Simulation summary

Crystal  Symmetry  System  experiment  Theory  Volume [Å³/atom]
CuAgAu2  Cmmm  -  -  DFT (r2SCAN)  16
ScZrCoZn  P4mm  -  -  DFT-PBEsol  17
CrB-type VB  -  -  volume 9.43 Å³/atom (diffraction)  DFT-PBEsol  9
Zn4MgSe5  I-4m2  (001)-plane biaxial strain: -3%  -  DFT-PBEsol  22
AuMgCsS2  Cmme  -  -  MACE-MPA-0 (machine-learned potential)  29
Al2PtCu  Pmmm  -  -  DFT (LDA)  13
Ir2YCa  P4/mmm  -  -  hybrid DFT (HSE06)  20
InAlAsSb  P3m1  -  -  PET-OMat-S (machine-learned potential)  30
AgLaCaTe3  P2_1/m  -  -  DFT (LDA)  30
HgYCsF6  P312  [0001] axis strained uniaxially by -1%  -  TM  22
Pb2W6GeP3  Cmm2  -  -  DFT-PBEsol  16
Nb2Mo2V3CrC4  I4mm  -  -  DFT-PBEsol  11
Mg4Rb2KCsSb4  I4mm  -  -  DFT-PBEsol  33
OsK2O2Cl4  I4/mmm  -  volume 23.76 Å³/atom (diffraction)  MS0  24
PbTi  Cmcm  -  -  DFT (LDA)  21
NbMo7  I4/mmm  -  -  DFT (r2SCAN)  16
Mn2Rh2BiSb  P-4m2  -  -  DFT (r2SCAN)  20
Zn2LiNaK2S4  C222  -  -  DFT (LDA)  20
Pb2AcNaSe4  I4/mmm  -  -  SevenNet-l3i5 (machine-learned potential)  30
MgCdSi2Sb2P2  C2  -  -  PBEsol+D3(BJ)  24
CdSnSiO5  C2/c  at 16 GPa  -  DFT-PBEsol  11
Hg4Cd3ZnMg4  P-43m  -  -  DFT (r2SCAN)  23
Hf2TaS2Se4  P3m1  -  -  rVV10  24
In2Ni  Fm-3m  -  -  SevenNet-0 (machine-learned potential)  20
GaMg3O  Pm-3m  -  -  r2SCAN+rVV10  15
AlBN2  Pmc21  -1% biaxial strain in the (001) plane  -  DFT-PBEsol  8
SnCl3  R-3  -  -  HSE06+D3  37
Ti2GaGe3  Amm2  +0.8% biaxial strain in the (001) plane  -  r2SCAN+SOC  16
Ti4As5  I4/m  -  -  DFT-PBEsol  18
zircon-type TiSiO4  -  -  -  PET-MAD-S 1.6+D3(BJ) (machine-learned potential)  10
ZrBaAs2O8  C2/m  -  -  vdW-DF3-opt1  16
SnCdNa2Se4  I-4  -  -  DFT-PBEsol  30